Simulation summary

1. HfTiSnSe6 (Cm): r2SCAN+D3(BJ) volume 24.7 Å³ per atom
2. monoclinic InHfZr4N4 (Cm): r²SCAN volume 14.7 Å³ per atom
3. monoclinic SrRuPb2O6 (P2_1/c): SevenNet-l3i5 (machine-learned potential) volume 15.4 Å³ per atom
4. Ta4MoC4 (I4/m): r²SCAN volume 11.9 Å³ per atom
5. tetragonal Au4Ag5 (I4/mmm): r²SCAN volume 17.4 Å³ per atom
6. NaMgSb (P4/nmm): LDA volume 26.3 Å³ per atom; vs experimental value: volume = 27.57 Å³/atom (diffraction)
7. orthorhombic Y4AlSe2 (Cmcm): r²SCAN volume 26.4 Å³ per atom
8. SiO2 (P6222): r²SCAN volume 13.7 Å³ per atom; vs experimental value: volume = 13.23 Å³/atom (diffraction)
9. rhombohedral Pd2NiGe4 (R-3m): PBEsol volume 16.2 Å³ per atom
10. orthorhombic YScNi2Zn (Imm2): r²SCAN volume 17.0 Å³ per atom
11. Ti3MoC4 (I4/mmm): PBEsol volume 9.9 Å³ per atom
12. Pt5Cu (C2/m): MACE-MPA-0 (machine-learned potential) volume 15.1 Å³ per atom